Calculated properties

Task: estimate the DFT-r2SCAN result for trigonal V2CH in P3m1.
Answer: shear modulus of elasticity 128 GPa and Young's modulus (Y) 320 GPa

Task: estimate the DFT-r2SCAN result for åkermanite-type Ba2CoGe2O7.
Answer: formation energy from the elements -2.28 eV/atom

Q: What does r2SCAN+U give for rhombohedral FeIrF6 in R-3?
A: The magnetic moment per atom is 0.62 μB/atom.

Q: What does r2SCAN+U+rVV10 give for NaAgMnCl4 in P2/m (remark: the magnetic order is undecided)?
A: The largest local moment is 4.51 Bohr magnetons, the net magnetization is 0.00 T and the FM stabilisation energy against the most favourable competing order is 0.0 meV per magnetic atom.

Task: estimate the DFT-r2SCAN result for hexagonal ScReC2 in P63/mmc.
Answer: cell volume per atom 10.7 Å³/atom

Q: What does DFT-HSE06 give for orthorhombic K2CuAs in Cmcm?
A: The magnetic moment per atom is 0.00 μB/atom.

Q: What does DFT-r2SCAN give for NaAl2 in Fd-3m?
A: The volumetric mass density is 2.07 g/cm³, the energy above the lowest-energy combination of other phases is 39 meV per atom, the cohesive energy Ec is 2.71 eV/atom and the D(EF) is 0.42 per eV per atom.

Q: What does DFT-PBEsol give for orthorhombic BaBiF6 in Cmme?
A: The calculated bandgap energy is 0.00 eV.

Q: What does DFT-HSE06 give for hexagonal CsPaSe3 in P63/mmc?
A: The calculated Eg (direct) is 1.47 eV.

Task: estimate the r2SCAN+rVV10 result for Ru2ClF5 in C2.
Answer: magnetic moment per atom 0.25 μB/atom

Task: estimate the DFT-PBE result for tetragonal Ge2VO6 in P42/mnm.
Answer: formation energy from the elements -1.82 eV/atom

Q: What does DFT-HSE06 give for KAlMo2O8 in P-3m1?
A: The cell volume per atom is 16.1 Å³/atom.

Task: estimate the DFT-r2SCAN result for monoclinic SrCaF4 in P21/m.
Answer: volumetric mass density 4.17 g/cm³, energy above the lowest-energy combination of other phases 42 meV per atom and cohesive energy Ec 5.43 eV/atom

Q: What does DFT-PBE give for rhombohedral K3Mo2F9 in R3m?
A: The volumetric mass density is 3.42 g/cm³, the energy above the lowest-energy combination of other phases is 16 meV per atom and the cohesive energy Ec is 4.42 eV/atom.

Q: What does DFT-r2SCAN give for monoclinic lithium zirconate?
A: The shear modulus of elasticity is 59 GPa and the Young's modulus (Y) is 150 GPa.

Task: estimate the DFT-PBE result for cubic TiFeH6 in F-43m.
Answer: formation energy from the elements -0.14 eV/atom

Q: What does DFT-HSE06 give for trigonal TlSbO3 in P-31c?
A: The calculated Eg (direct) is 3.53 eV.

Task: estimate the DFT-PBE result for hexagonal CaPd2Tl in P63/mmc.
Answer: volumetric mass density 8.91 g/cm³, energy above the lowest-energy combination of other phases 48 meV per atom, cohesive energy Ec 3.31 eV/atom and D(EF) 0.46 per eV per atom

Task: estimate the DFT-PBE result for TlSe-type InGaTe2 (compare: elements).
Answer: DFT-PBE atomic volume 31.25 Å³/atom and PBE formation energy -0.299 eV/atom

Q: What does r2SCAN+U give for triclinic LiFe2O3 in P-1?
A: The largest local moment is 3.71 Bohr magnetons, the net magnetization is 0.00 T, the magnitude of the spin polarization at the Fermi level is 0.0 % and the FM stabilisation energy against the most favourable competing order is -73.4 meV per magnetic atom.

Task: estimate the DFT-r2SCAN result for monoclinic YFe5PS3 in Pm.
Answer: formation energy from the elements -0.57 eV/atom

Task: estimate the DFT-HSE06 result for monoclinic HgS2O7 in P21.
Answer: calculated bandgap energy 4.49 eV

Q: What does DFT-r2SCAN give for tetragonal PtTl2 in I4/mcm?
A: The bulk modulus is 66 GPa.

Q: What does r2SCAN+U+rVV10 give for tetragonal Cs2PbCrCl6 in P4/mnc?
A: The largest local moment is 3.45 Bohr magnetons, the net magnetization is 0.00 T and the FM stabilisation energy against the most favourable competing order is -2 meV per magnetic atom.

Q: What does DFT-PBE give for A7 P in R-3m?
A: The magnetic moment per atom is 0.00 μB/atom.

Q: What does r2SCAN+U give for tetragonal PbMnCl4 in I41/a?
A: The volumetric mass density is 4.22 g/cm³ and the energy above the lowest-energy combination of other phases is 27 meV per atom.

Task: estimate the DFT-r2SCAN result for hexagonal TaBe4C3 in P63/mmc.
Answer: cell volume per atom 7.9 Å³/atom

Q: What does DFT-PBE give for orthorhombic SmNi2Zn in Pmma?
A: The formation energy from the elements is -0.40 eV/atom.

Task: estimate the r2SCAN+rVV10 result for rhombohedral RbPd3AsTe3 in R3m.
Answer: magnetic moment per atom 0.00 μB/atom

Task: estimate the DFT-r2SCAN result for tetragonal Ta2CoOsIr4 in P4/mmm.
Answer: cell volume per atom 14.5 Å³/atom

In experiments on PbF2 (Pnma), the volume is 15.91 Å³/atom (diffraction).
Q: What does the RPA on the volume (on PBEsol's orbitals) give for alpha-PbF2 in Pnma?
A: The RPA equilibrium volume is 15.91 Å³/atom.

Q: What does r2SCAN+rVV10 give for monoclinic NaCuFe2O4 in P21?
A: The formation energy from the elements is -1.46 eV/atom.